DFT results

| Formula | Space group | Case | Functional | Remark | Result | measured |
|---|---|---|---|---|---|---|
| lutetium zirconium titanium phosphide (LuZrTi2P2) | I4mm | (001) in-plane biaxial strain of +1.5% | MACE-MPA-0 (machine-learned potential) | - | lowest Γ-point phonon frequency excluding acoustic modes (imaginary reported as negative) 110.7 cm^-1 | - |
| lithium strontium antimonide (Li4SrSb2) | R-3m | +1.5% [1-100]/[0001] shear strain | DFT-PBEsol | - | E_strained − E_unstrained 0.317 meV atom⁻¹; shear stress τ 0.300 GPa | - |
| ordered Sn0.1Ge0.1Si0.8 | R3m | - | DFT-PBEsol | - | lowest Γ-point phonon frequency excluding acoustic modes (imaginary reported as negative) 50.12 cm^-1; mean κ_lat (T = 300 K) 34.77 W/mK; phonon thermal conductivity perpendicular to the c-axis at 300 K 44.47 W/mK; lattice thermal conductivity in the c direction at 300 K 15.36 W/mK; isotopically pure lattice thermal conductivity κ_pure at 300 K, averaged over x, y and z 38.27 W/mK | - |
| Ga5N3Sb2 | R3m | - | DFT-r2SCAN | - | volume 17.0 Å^3/atom | - |
| Zn4O3S | I-42m | P = 4 GPa | DFT-HSE06 | - | calculated minimum vertical band gap 2.424 eV | - |
| BeHg3S2Se2 | Fmm2 | (001) in-plane biaxial strain of -2% | DFT-PBEsol | - | E_strained − E_unstrained 3.731 meV atom⁻¹; mean in-plane normal stress in the tension-positive convention -1.293 GPa | - |
| Hf-Zr-Ga compound HfZrGa | P63/mmc | - | DFT (LDA) | - | volume 18.5 Å^3/atom | - |
| Zr-Pd-Au compound Zr4PdAu | I422 | - | PET-OMAD-S (machine-learned potential) | without LO-TO splitting | maximum zone-center phonon frequency (no LO-TO splitting) 235 cm^-1 | - |
| ordered Ga0.5Al0.5As0.5P0.25Sb0.25 | P2 | - | GFN1-xTB (tight binding) | - | G_VRH 27.10 GPa; aggregate Young's modulus Y (VRH) 71.23 GPa; frequency of the highest optical mode at Γ in the computed cell 370.0 cm^-1; alloy formation enthalpy from the Cmm2 parent compounds Ga2Al2As3Sb and Ga2Al2P3Sb -7.969 meV atom⁻¹; Poisson's ratio (Voigt–Reuss–Hill average) 0.314; theoretical Vickers hardness (Hv, empirical model) 4.091 GPa | - |
| Ta2SiP3 | P-4m2 | - | DFT-r2SCAN | - | electronic density of states near the Fermi level (within about 0.2 eV) 0.211 states/eV per atom; directionally averaged bare plasma frequency 3.588 eV; in-plane Drude plasma frequency 4.140 eV; intraband plasma frequency ωp (E ∥ c) 2.085 eV; bulk resistivity × MFP, directional mean 24.42 10⁻¹⁶ Ω m²; bulk resistivity × MFP, basal plane 18.68 10⁻¹⁶ Ω m² | - |
| ZrGeO4 | I41/amd | (001) in-plane biaxial strain of -1% | PET-MAD-S 1.6 (machine-learned potential) | - | E_strained − E_unstrained 2.655 meV atom⁻¹; mean in-plane normal stress in the tension-positive convention -3.672 GPa | - |
| zinc-blende BN | - | +4.5% [110]/[001] shear strain | GFN1-xTB (tight binding) | without LO-TO splitting | maximum zone-center phonon frequency (no LO-TO splitting) 1056 cm^-1 | unstrained BN (F-43m): highest zone-centre phonon = 1054 cm⁻¹ |
| YBi3O4Se2 | Amm2 | (001) in-plane biaxial strain of -0.5% | DFT-PBEsol | - | calculated band gap Eg 1.50 eV | - |
| orthorhombic ZnSiN2 | - | +1.8% [001]/[100] shear strain | DFT-r2SCAN | - | lowest Γ-point phonon frequency excluding acoustic modes (imaginary reported as negative) 145.1 cm^-1; direction-averaged optical dielectric constant 4.795; directionally averaged long-wavelength refractive index 2.190 | ZnSiN2 (Pna21): refractive index = 2.205 (film, at 676.4 nm, along c, TE max guided mode, assumed to be n_z) |
| ordered K1.5Rb0.5AgBi | Pm | - | r²SCAN+rVV10 | doubtful: it includes the strain energy of another functional's geometry | E_form -0.39 eV per atom | - |
| Cu2GaAlO4 | P-3m1 | at 8 GPa | DFT-HSE06 | - | calculated band gap Eg 3.08 eV | CuAl0.5Ga0.5O2 (alloy, R-3m) at ambient pressure: band gap = 2.84 eV (optical absorption) |
| Hf4PtS6Se4 | P3m1 | - | BEEF-vdW | - | CBM effective mass 0.61 m0 | - |
| AlB2-type NbB2 | P6/mmm | +1.6% biaxial strain in the (10-10) plane | rev-vdW-DF2 | - | volume 9.5 Å^3/atom | - |
| ordered CuInS1.5Te0.5 | C2 | +1.2% [100]/[010] shear strain | M05-2X | - | calculated band gap Eg 3.57 eV | - |
| Zr3IrCuNiAl3 | P-6 | - | SOGGA | - | calculated band gap Eg 0.00 eV | - |
| Al3As2Sb | I-4m2 | (110) in-plane biaxial strain of +1.5% | DFT-PBEsol | - | volume 25.2 Å^3/atom | - |
| 2H-SnS2 | P-3m1 | +1.2% [0001]/[11-20] shear strain | r²SCAN+D3(BJ) | - | E_strained − E_unstrained 0.102 meV atom⁻¹; shear stress τ 0.114 GPa | - |
| calcium zinc oxide (CaZn3O4) | R-3m | - | DFT (LDA) | doubtful | directionally averaged hole effective mass (harmonic mean) 0.877 m0 | - |
| calcium vanadium oxide (Ca2VO4) | I4/mmm | - | PET-OMat-S (machine-learned potential) | without LO-TO splitting | maximum zone-center phonon frequency (no LO-TO splitting) 620 cm^-1 | - |
| ordered Mg0.5Zn1.5OS | C2 | - | MACE-MPA-0 (machine-learned potential) | - | volume 16.1 Å^3/atom | - |
| ordered Sn0.125Ge0.125Si0.75 | P3m1 | - | DFT-r2SCAN | without LO-TO splitting | maximum zone-center phonon frequency (no LO-TO splitting) 488 cm^-1 | - |
| InAl3PSb3 | R3m | -3% uniaxial strain along [11-20], other dimensions held | DFT-PBEsol | - | calculated minimum vertical band gap 0.242 eV | - |
| Zr-Au-Cu compound ZrAuCu4 | F-43m | (111) in-plane biaxial strain of +1.6% | EAM (force field) | without LO-TO splitting | maximum zone-center phonon frequency (no LO-TO splitting) 350 cm^-1 | - |
| hafnium tantalum niobium carbide (HfTaNbC2) | Imm2 | (001) in-plane biaxial strain of -2% | DFT-HSE06 | - | calculated band gap Eg 0.00 eV | - |
| W | Pm-3n | +2.4% biaxial strain in the (110) plane | MACE-MPA-0 (machine-learned potential) | - | E_strained − E_unstrained 19.00 meV atom⁻¹; mean in-plane normal stress in the tension-positive convention 7.809 GPa | - |
| hafnium ruthenium nitride (Hf2RuN3) | Immm | - | PET-OMAD-S (machine-learned potential) | - | bulk modulus 252 GPa | - |
| lutetium hafnium tantalum oxide (LuHfTaO6) | P42nm | - | DFT-PBEsol | - | bulk modulus 208 GPa | - |